First-principles data

According to HSE06@PBE, GeSi₂(001) surface (C2/c, monoclinic) (12.9 Å slab, dangling bonds saturated with H) has a theoretical bandgap energy of 1.26 eV.
At the PBE level, GaAl₃N₃P(112̄0) surface (P3m1, trigonal) (8.2 Å thick film) shows a conduction band minimum below the vacuum level of 3.53 eV.
According to RPBE, Ta₂O₅(010) surface (Cmmm, orthorhombic) (6.6 Å thick film) has a theoretical bandgap energy of 1.82 eV. As measured, bulk Ta2O5 (phase not stated) has a band gap of 4.0 eV (approximate).
According to WC, ordered LiTa₀.₅Nb₀.₅O₃ (R3̄, rhombohedral) has an electron effective mass m* of 0.61 mₑ.
According to r2SCAN, tetragonal TlSe (I4/mcm, tetragonal) has an a of 8.146 angstrom, a length of lattice vector c of 7.083 angstrom, a density ρ of 8.009 g/cc, an average nearest-neighbor distance ⟨dNN⟩ of 2.897 angstrom and a mean separation ⟨d⟩ between selenium and its 2 closest neighbors of 2.701 angstrom. In experiments on it, a = 8.02, c = 7 Å (tetragonal, single crystal, X-ray diffraction) and the density is 8.2 g/cm³ (tetragonal).
At the PBE+D3(BJ) level, Pt₃Se₄Te₂ (P3̄m1, trigonal) shows an average DOS within approximately ±0.4 eV of the Fermi level of 0.317 states/eV per atom.
At the PBEsol level, a (101̄0)-oriented slab of Na₃Bi (ca. 9 Å thick, outermost sodium exchanged for potassium) shows an average nearest-neighbor distance ⟨dNN⟩ of 3.067 angstrom, a separation of the outermost nuclei along the surface normal of 9.000 angstrom and a distance from a substituted site to the nearest host atom in the film of 3.147 angstrom.
According to LDA, a two-dimensional crystal of CdI2-type PtSe₂ (3L) (remark: doubtful) has an average DOS within approximately ±0.2 eV of the Fermi level of 0.175 states/eV per atom.
According to PBE0, SnGeSTe (R3m) has a theoretical largest Eg near the Fermi energy of 1.356 eV and a theoretical occupied-unoccupied gap of 1.356 eV.
According to r2SCAN, the point defect Sb_Ge (site 1 of 2) in ordered Sn₁.₅Ge₁.₅N₄ (C2, monoclinic) (1 out of 6) has an a of 10.21 angstrom, a b-axis lattice constant of 7.240 angstrom, a length of lattice vector c of 7.131 angstrom and a ΔV_atom/V_atom of 3.629 %.
According to PBE, Ni₆MoSi₆(101̄1) surface (P6/mmm, hexagonal) (7.4 Å thick film) has a work function of 4.91 eV.
According to LDA, the (0001) surface of alpha-quartz SiO2 (P3221) (9.1 Å film) has an IP of 8.66 eV. Measurements on SiO2 (amorphous) find an ionisation energy of 9.4 eV.
According to PBE, CoMnP (Pnma, orthorhombic) has a density ρ of 7.114 g/cc, an average nearest-neighbor distance ⟨dNN⟩ of 2.258 angstrom, an a of 5.882 angstrom, a b-axis lattice constant of 3.447 angstrom, a length of lattice vector c of 6.669 angstrom and a mean separation ⟨d⟩ between manganese and its 15 closest neighbors of 2.701 angstrom. As measured, it has a = 5.96, b = 3.49, c = 6.717 Å (diffraction, on the paper's own axes).
According to HSE06, α-GeTe(112̄0) surface (6.2 Å thick film) has a theoretical min. direct gap of 1.056 eV.
At the PBE level, hexagonal ZnSe(112̄0) surface (8.1 Å thick film) shows a specific surface energy of 0.26 J/m². As measured, ZnSe (F-43m) has a surface energy of 0.6 J/m² ((110) face, fracture energy, fracture experiments).
At the r2SCAN level, N substituting for O in Li8HfO6 (R-3) (16.7% N) shows a net magnetic moment of the simulation cell (spin only) of 1 Bohr magnetons and a maximum site-projected spin moment of 0.546 Bohr magnetons.
At the SevenNet-l3i5 (machine-learned potential) level, NaYS₂ (R3̄m, rhombohedral) shows a ΔEf of -1.86 eV/atom.
At the PBEsol level, Si substituting for As in rhombohedral NaAsF6 (R-3) (1 in 4) shows a net magnetic moment of the simulation cell (spin only) of 1 Bohr magnetons and a maximum site-projected spin moment of 0.126 Bohr magnetons.
At the PBEsol level, Bi₃Sb(010) surface (Cm, monoclinic) (9.1 Å thick film) shows an IP of 4.32 eV.
According to PBE, NaAg₃I₄ (P4̄3m, cubic) has an electron effective mass m* of 0.23 mₑ.
According to HSE06@PBE, PbSnSeTe(112̄0) surface (R3m, rhombohedral) (6.6 Å thick film) has an IP of 4.60 eV.
At the PBE level, PdNi₃GeSi (P2₁/m, monoclinic) shows an average DOS within approximately ±0.4 eV of the Fermi level of 0.502 states/eV per atom.
At the MACE-MPA-0 (machine-learned potential) level, PtPd₅Si₃ (Amm2, orthorhombic) (remark: without LO-TO splitting) shows a top zone-centre optical mode of 367 cm-1.
At the PBEsol level, Sb substituting for Si in Ge3Si3N8 (P-6) (1 in 6) shows a substitutional energy of 6.26 eV.
According to LDA (VWN), a two-dimensional crystal of ordered W₀.₅Mo₀.₅Te₂ (Pmma, orthorhombic) (1-layer) has an electron effective mass m* of 0.45 mₑ.
At the optB88-vdW level, ZrSSe (Imma, orthorhombic) shows a theoretical occupied-unoccupied gap of 0.088 eV.
At the optB88-vdW level, ordered Sn₀.₅Ge₀.₂₅Si₀.₂₅ (R3̄m, rhombohedral) shows an average DOS within approximately ±0.4 eV of the Fermi level of 0.136 states/eV per atom, an arithmetic mean of the Voigt and Reuss shear moduli of 26.84 GPa, a polycrystalline Young's modulus (Hill) of 66.93 GPa, a single-crystal elastic constant C11 of 80.06 GPa, a single-crystal elastic constant C12 of 28.45 GPa and a single-crystal elastic constant C13 of 21.83 GPa.
At the LDA level, the point defect Zn_In (next to 1 In and 3 Te) in ordered InTe₀.₅Se₀.₅ (R3m, rhombohedral) ((0001) biaxial strain ε∥ = -4.5% (ordered-cell indexing), 7.14% Zn) shows a theoretical largest Eg near the Fermi energy of 0.544 eV and a theoretical occupied-unoccupied gap of 0.000 eV.
According to PBE, ordered Mg₀.₅Hg₀.₅S (P4̄m2, tetragonal) has an a of 4.156 angstrom and a length of lattice vector c of 5.760 angstrom.
At the PBEsol level, TeSe (P4/mmm, tetragonal) shows a ΔEf of 0.05 eV/atom.
According to PBEsol, Co2Ni3Si10 (Immm) has a V/N of 12.7 Å³/atom.
According to PBE+D3, SbBN2 (R3m) has an average DOS within approximately ±0.2 eV of the Fermi level of 0.226 states/eV per atom and an average vF of 5.076 10⁵ m/s.